Simulation summary

crystal, symmetry, case, theory, remark, result, expt.
rock-salt rubidium hydride, -, "(001) biaxial strain, ε = -0.75%", vdW-DF-cx, without LO-TO splitting, maximum zone-center phonon frequency (no LO-TO splitting) 452 cm⁻¹, -
t-elemental selenium, -, at 2 GPa, PET-MAD-S 1.6+D3(BJ) (machine-learned potential), -, mean atomic volume 24.5 Å3/atom, Se (P3121) at ambient pressure: volume = 27.26 Å³/atom (diffraction)
WMoTe4, -, "2D sheet, uniaxially strained in-plane by -0.75%, normal to a shortest lattice vector", DFT-PBE, -, ionization potential (IP) 4.76 eV, -
hexagonal MnNiGe, -, -, DFT-PBE, -, magnetic moment 0.99 Bohr magnetons per atom, -
Sn2SSe3, No. 156, lattice parameters set to Mo2SSe3 values, DFT-PBE, -, DOS within ~0.2 eV of EF 0.502 states/eV per atom, -
MgH2O2, -, 2D sheet, PBEsol+U, -, conduction band minimum below the vacuum level 1.13 eV, -
MnMoS3, P21/m, -, DFT-PBEsol, not the ground state, formation energy from the elements -0.75 eV/atom, -
Y3Si6N11, No. 100, -1% [001] uniaxial strain, DFT-PBE, -, a-axis lattice constant 9.974 angstrom; lattice parameter c 4.839 angstrom; mass density 4.066 g/cm³; mean nearest-neighbor separation 1.819 angstrom; shortest N–X distance (X in the first shell) 1.684 angstrom; largest N–ligand distance in the first coordination shell 1.759 angstrom, -
lithium metaphosphate, No. 167, -, DFT-PBEsol, -, mass density 2.691 g/cm³; mean nearest-neighbor separation 1.622 angstrom; a-axis lattice constant 4.960 angstrom; lattice parameter c 14.93 angstrom; mean distance between the phosphorus site and the 3 closest atoms 1.493 angstrom, "LiPO3 (monoclinic, P2/c): density = 2.461 g/cm³"
MoVN2, No. 123, -, DFT (LDA), -, DOS within ~0.2 eV of EF 0.804 states/eV per atom; average band velocity magnitude at EF 3.982 10⁵ m/s, -
cadmium silicon diphosphide, No. 160, -, DFT-PBEsol, -, formation energy from the elements -0.01 eV/atom, CdSiP2 (I-42d): formation enthalpy = -108.8 kJ/mol
tungsten(IV) sulfide, No. 194, -, PBE+D3(BJ), -, a-axis lattice constant 3.153 angstrom; lattice parameter c 12.13 angstrom; mass density 7.888 g/cm³; mean nearest-neighbor separation 2.408 angstrom; shortest S–X distance (X in the first shell) 2.408 angstrom; largest S–ligand distance in the first coordination shell 2.408 angstrom, "a = 3.154, c = 12.362 Å (tungstenite), density = 7.5 g/cm³ (C7)"
MgZn2S2Se, No. 156, "under biaxial strain of +3% in the (0001) plane, other dimensions fixed", GW (G0W0 from PBEsol), -, calculated band gap 2.35 eV, -
lithium metatantalate, No. 127, -, BLYP, -, mean atomic volume 11.9 Å3/atom, LiTaO3 (R3c): volume = 10.56 Å³/atom (diffraction)
CdAg, No. 221, -, DFT-PBEsol, -, DOS within ~0.2 eV of EF 0.246 states/eV per atom; average band velocity magnitude at EF 15.60 10⁵ m/s; arithmetic mean of the Voigt and Reuss shear moduli 19.91 GPa; Hill Young's modulus EH 55.92 GPa; elastic tensor component C11 99.94 GPa; elastic tensor component C12 96.40 GPa, -
Co3RuSi4, R3, -, DFT-PBE, -, magnetic moment 0.12 Bohr magnetons per atom, -
Ga7AlP3As5, No. 6, "(001) biaxial strain, ε = -1%", PET-OMAD-S (machine-learned potential), -, "E(ε) − E(0) 2.177 meV atom⁻¹; average in-plane normal stress (+ tensile, − compressive) -1.628 GPa", -
HfSnO4, No. 115, -, PET-MAD-S 1.6 (machine-learned potential), -, mean atomic volume 11.3 Å3/atom, -
molybdic anhydride, -, "2D sheet, under an in-plane biaxial strain of -0.75%", DFT-PBE, -, average electron effective mass 0.62 m_0, -
Pb6C5, No. 12, -, DFT (LDA), -, DOS within ~0.4 eV of EF 0.442 states/eV per atom, -
rock-salt zinc monoxide, No. 225, +2% [110] uniaxial strain, rigid-ion Morse (force field), -, E(ε) − E(0) 3.130 meV atom⁻¹; uniaxial stress σ (positive in tension) 5.449 GPa, -
CsCl-type rhodium aluminide, -, at 3 GPa, PET-OMAD-S (machine-learned potential), without LO-TO splitting, maximum zone-center phonon frequency (no LO-TO splitting) 291 cm⁻¹, -
BaRhAgAs2, No. 119, "(001) biaxial strain, ε = -1.5%", SevenNet-l3i5 (machine-learned potential), -, "E(ε) − E(0) 1.632 meV atom⁻¹; average in-plane normal stress (+ tensile, − compressive) -0.811 GPa", -
bismuth scandium oxide, No. 160, -, SevenNet-0 (machine-learned potential), -, formation energy from the elements -2.39 eV/atom, -